First-principles data

| compound | symmetry | case | experimental value | method | volume [Å³ per atom] |
|---|---|---|---|---|---|
| ordered Cd0.5Zn0.5S | #156 | - | - | Stillinger-Weber (force field) | 22.2 |
| CdSiP2 | I-42d | - | - | hybrid DFT (HSE06) | 21.2 |
| Y-Cu-Ag-Zn compound YCu2Ag2Zn2 | #44 | - | - | DFT (r2SCAN) | 16.3 |
| TiPtPd | P4/nmm | - | - | HSE12s | 15.3 |
| Cr-Mg compound Cr4Mg | #2 | - | - | DFT (PBEsol) | 12.3 |
| ordered In0.5Ga0.5As0.75Sb0.25 | #156 | at 0.5 GPa | - | SevenNet-0 (machine-learned potential) | 28.0 |
| AlN | Fm-3m | -2% biaxial strain in the (110) plane | unstrained AlN (P63mc): volume = 10.43 Å³/atom (diffraction) | DFT (r2SCAN) | 7.9 |
| MgCu2GeTe4 | #121 | - | - | MACE-MPA-0 (machine-learned potential) | 29.5 |
| calcium hafnium niobium boride (CaHfNb2B8) | #71 | - | - | PET-OMat-S (machine-learned potential) | 10.0 |
| GaAl3N3As | #8 | at 4 GPa | - | DFT-LDA | 12.6 |
| La-In-Ga compound La3In2Ga | #164 | +0.75% uniaxial strain along [11-20] | - | r2SCAN+D3(BJ) | 29.2 |
| Pd2AuIn2 | P3m1 | - | - | SG4 | 18.9 |
| ordered TiPtGe0.75Si0.25 | #38 | - | - | DFT (PBEsol) | 17.1 |
| Ir-Rh-Al compound Ir2RhAl3 | #65 | -1% biaxial strain in the (001) plane | - | hybrid DFT (HSE06) | 13.1 |
| V2NbNi | P4/mmm | - | - | DFT (r2SCAN) | 13.8 |
| Ga2Al2AsP3 | P3m1 | - | - | BLYP | 22.5 |
| manganese ruthenium silicide (Mn2RuSi) | #216 | - | - | hybrid DFT (HSE06) | 13.6 |
| ordered Cd0.2Mg0.8O | #119 | - | - | DFT-LDA | 12.5 |
| HfTa2N | P4/nmm | - | - | DFT (PBEsol) | 14.8 |
| SrGaTaSe5 | C2/c | - | - | DFT (PBEsol) | 25.9 |
| ordered In0.5Al0.5Sn | #123 | - | - | r2SCAN-L | 25.1 |
| tungsten aluminum gallium carbide (W6Al2GaC3) | #8 | - | - | DFT (PBEsol) | 12.9 |
| Y-Ni-Ga compound Y2Ni2Ga | #71 | -1.5% biaxial strain in the (001) plane | - | DFT (r2SCAN) | 18.1 |
| ordered In0.25Ga0.75As0.5Sb0.5 | #38 | at 6 GPa | - | DFT (PBEsol) | 24.7 |